Calculated properties

| formula | symmetry | case | theory | remark | result | measured |
|---|---|---|---|---|---|---|
| Si2OI6 | R-3 | - | r2SCAN | - | net spin moment 0.00 μB/atom | - |
| α-LiMgP | - | - | r2SCAN | - | G 47 GPa; Young's modulus 110 GPa | - |
| TiWFe3Be | P63mc | - | r2SCAN | - | net spin moment 0.00 μB/atom | - |
| Ca3ScPS3 | P4/mmm | - | r2SCAN | - | bulk modulus 70 GPa | - |
| K4Ti2NH2OF15 | P1 | - | G0W0@r2SCAN | - | smallest direct quasiparticle gap from G0W0 on top of r2SCAN 7.20 eV; difference between the direct and fundamental band gaps (G0W0 from r2SCAN) 0.02 eV | - |
| Pt2MnAl | I4/mmm | - | r2SCAN | - | maximum local magnetic moment 3.97 Bohr magnetons; saturation magnetic polarisation J_s 0.88 T; unsigned degree of spin polarisation at E_F 15 %; min(E_non-FM) − E_FM 53 meV per magnetic atom | - |
| Mg2WSe4 | P-4m2 | - | r2SCAN+rVV10 | - | volume 22.5 Å³ per atom | - |
| Ti6AlC4 | Cmcm | - | r2SCAN | - | theoretical E_g 0.00 eV | - |
| BaTiS3 | Pnma | - | r2SCAN+rVV10 | - | E_form -1.94 eV per atom | - |
| ScSbF6 | C2 | - | r2SCAN+rVV10 | - | theoretical E_g 5.14 eV | - |
| MoCoPt2 | Pmmn | - | r2SCAN | - | ρ 15.92 g cm⁻³; decomposition energy (negative if stable) 59 meV/atom; E_coh 5.66 eV per atom; DOS at E_F 0.57 per eV per atom | - |
| α-MnMoO4 | C2/m | - | r2SCAN | - | volume 14.1 Å³ per atom | volume = 14.23 Å³/atom (diffraction) |
| Cs2Fe2HfO3(PO4)2 | R32 | transition: Néel | HSE06 fit to orders, Monte Carlo | - | T_N from exchange constants fitted to HSE06 energies of spin configurations 453 K | - |
| full-Heusler Ni2NbSn(221) slab | - | spin polarisation off | r2SCAN | - | surface energy γ 1.65 J m-2 | - |
| K3SbTe4 | I-43m | - | r2SCAN+rVV10 | - | volume 37.6 Å³ per atom | - |
| MgGaAsPo | R3m | (11-20) surface | r2SCAN | - | ionization energy 4.97 eV | - |
| Mg2TiO4 | Cm | - | r2SCAN | - | volume 10.6 Å³ per atom | - |
| K4MgTi3S8 | R-3m | - | r2SCAN | - | G 35 GPa; Young's modulus 88 GPa | - |
| Gd4MgMnCr2O12 | P-1 | - | PBEsol | - | E_form -2.86 eV per atom | - |
| Cs3MnCl5(100) slab | I4/mcm | - | r2SCAN+U+rVV10 | - | ionization energy 5.90 eV | - |
| MgB2C2 | Pbcn | - | diffusion Monte Carlo on cohesion (with LDA's fixed nodes) | - | diffusion Monte Carlo cohesive energy 5.93 eV per atom | - |
| ErO(SeH) | P4/nmm | - | r2SCAN+rVV10 | 4f moments left out | net spin moment 0.00 μB/atom | - |
| C19N(021) slab | P-1 | - | r2SCAN+rVV10 | - | surface energy γ 4.20 J m-2 | - |
| MgSiO2(CO3) | P21 | - | r2SCAN+rVV10 | - | E_form -2.51 eV per atom | - |